Computed values

2H-WSe2 [P63/mmc]; PET-MAD-S 1.6+D3(BJ) (machine-learned potential); G_VRH 24.11 GPa; Young's modulus (Voigt–Reuss–Hill average) 60.50 GPa; elastic tensor component C11 186.3 GPa; elastic tensor component C12 39.20 GPa; elastic tensor component C13 4.34 GPa; elastic tensor component C33 32.31 GPa [lab value: WSe2 (2H, P63/mmc): C33 52.1 GPa (few layers, 300 K, Raman spectroscopy with linear chain analysis); WSe2 (P63/mmc): Young's modulus 258.6 GPa (monolayer)]